First-principles data

1. Al4Ga4Mg5 (space group I4/m, No. 87): PBEsol (remark: without LO-TO splitting) highest optical phonon frequency at Γ 297 cm-1
2. (001) Al2AuCa surface (space group Cmcm, No. 63), 10.5 Å thick layer: r2SCAN mean nearest-neighbour (NN) spacing 2.671 Å, extent of the slab's atomic coordinates along the surface normal 9.695 Å, minimum nearest-neighbour distance 2.564 Å
3. CsPbAs (space group R3m): PBEsol (remark: doubtful: it relaxed to a cell whose proportions differ from the given one's by over 8%) lowest zone-center optical phonon frequency (negative if imaginary) 58.61 cm-1
4. Rh14FeV (space group P4/mmm, No. 123): PBEsol unit-cell parameter a 5.329 Å, c-axis length 7.517 Å
5. Zn4Ni2Y (space group I4/mmm, No. 139): r2SCAN E_form -0.29 eV per atom
6. chalcopyrite zinc germanium nitride: HSEsol calculated band gap 3.00 eV [experiment: ZnGeN2 (orthorhombic, Pna21): band gap = 3.3 eV (direct)]
7. SnZnCdSe4 (space group I-4, No. 82), neutral v_Sn, 35-atom supercell: MS-B86bl calculated widest DOS gap near the Fermi level E_F 0.584 eV, calculated ε(lowest unoccupied) − ε(highest occupied) 0.309 eV
8. Sc5SiS5 (space group C2/m), Hf substituting for Sc (site 1 of 3), 1 in 20: r2SCAN DOS within ~0.4 eV of E_F 0.236 states/eV per atom
9. Ti6CoGa2 (space group P-62m), Mn substituting for Ti (14-fold site), 16.7% Mn: LDA DOS within ~0.4 eV of E_F 0.986 states/eV per atom
10. strontium telluride (SrTe) (space group P63/mmc, No. 194), (10-10) slab, 11.9 Å thick layer: HSE06 calculated band gap 2.61 eV [experiment: bulk SrTe (Fm-3m): smallest direct gap = 3.6 eV (optical spectroscopy)]
11. Zn2Cd3Te4Se (space group Cm, No. 8): HSE06 bulk elastic modulus 44 GPa
12. TaCr2 (space group Fd-3m): TM DOS within ~0.4 eV of E_F 1.034 states/eV per atom
13. (11-20) AlZnPS surface (space group R3m, No. 160), 9.6 Å thick layer: mTASK calculated E_g^dir 3.153 eV
14. SnSi5C6 (space group Pmm2, No. 25): optB88-vdW calculated widest DOS gap near the Fermi level E_F 0.968 eV, calculated ε(lowest unoccupied) − ε(highest occupied) 0.968 eV
15. HfNbCSn (space group P-3m1), (11-20) surface, 6.5 Å film: SG4 (remark: doubtful: it includes the strain energy of another functional's geometry) E_surf 2.41 J m⁻²
16. (10-11) IrRu4 surface (space group R-3m, No. 166), 4.6 Å thick layer: PBEsol DOS within ~0.2 eV of E_F 1.560 states/eV per atom
17. Nb5Se2 (space group I4/mmm, No. 139), Sb_Nb (8-fold site), 1 of 25 replaced: r2SCAN+D3(BJ) unit-cell parameter a 3.365 Å, c-axis length 23.10 Å, avg. dopant–NN distance (8 neighbors) 2.915 Å, change in cell volume per atom 0.154 %
18. GaSnCsF6 (space group P1, No. 1), neutral v_F (site 4 of 6), 27-atom supercell: PBEsol average outward displacement of the defect's nearest neighbors -0.105 Å, largest displacement magnitude among host-lattice atoms 0.666 Å
19. ZnBa2AsSb (space group P21/m, No. 11), neutral v_Ba (3-fold site), 30-atom supercell: r2SCAN calculated widest DOS gap near the Fermi level E_F 0.751 eV, calculated ε(lowest unoccupied) − ε(highest occupied) 0.000 eV
20. Cu3FeSb4Te4 (space group Pm, No. 6): PET-OMat-S (machine-learned potential) (remark: not the ground state) polycrystalline shear wave velocity 1.525 km/s, Debye temperature Θ_D from the average sound velocity 165.8 K
21. SnAt2 (space group C2/m, No. 12): LDA directional harmonic mean hole mass ⟨1/m_h*⟩⁻¹ 0.330 m₀
22. AlB2N2P (space group I-4m2, No. 119): PBEsol elastic stiffness constant C13 136.1 GPa, elastic stiffness constant C33 396.3 GPa, elastic stiffness constant C44 197.8 GPa, Hill-averaged Poisson ratio 0.195, theoretical Vickers hardness (H_v, empirical model) 24.97 GPa
23. CoPdSb2 (space group P-3m1): HISS calculated band gap 0.00 eV
24. Zr2Ta3Ge4 (space group P21/c), (100) surface, 13.0 Å film: r2SCAN mean nearest-neighbour (NN) spacing 2.626 Å, extent of the slab's atomic coordinates along the surface normal 12.04 Å, minimum nearest-neighbour distance 2.536 Å
25. Sr2Bi3 (space group Pnna): PET-MAD-S 1.6 (machine-learned potential) E_form -0.86 eV per atom
26. (100) Ba5O4 surface (space group I4/m, No. 87), 8.7 Å thick layer: r2SCAN mean nearest-neighbour (NN) spacing 2.464 Å, extent of the slab's atomic coordinates along the surface normal 8.166 Å, minimum nearest-neighbour distance 2.330 Å
27. Cd4Pt2Sr (space group P42/mnm, No. 136): r2SCAN unit-cell parameter a 8.266 Å, c-axis length 4.484 Å [experiment: a = 8.235, c = 4.482 Å (293 K, diffraction)]
28. SRO (SrRuO3) (space group I4/mcm, No. 140): MS0 DOS within ~0.4 eV of E_F 0.273 states/eV per atom, spin polarization near the Fermi level -79.87 %, largest atomic spin magnetic moment 1.406 Bohr magnetons [experiment: SrRuO3 (perovskite, Pnma): ordered moment = 1.4 μB (for Ru, neutron diffraction)]
29. K2NbRuO6 (space group Fm-3m), neutral H interstitial, 40-atom cell: r2SCAN+SOC DOS within ~0.4 eV of E_F 0.460 states/eV per atom
30. (110) AlPd2Zr2Sb surface (space group I-42d, No. 122), 11.0 Å thick layer: LDA work function Φ 4.14 eV
31. Ga4Ca (space group C2/m, No. 12): PBEsol atomic volume 19.6 Å3/atom
32. MoTaS3Se (space group Cm, No. 8): r2SCAN+D3(BJ) atomic volume 19.1 Å3/atom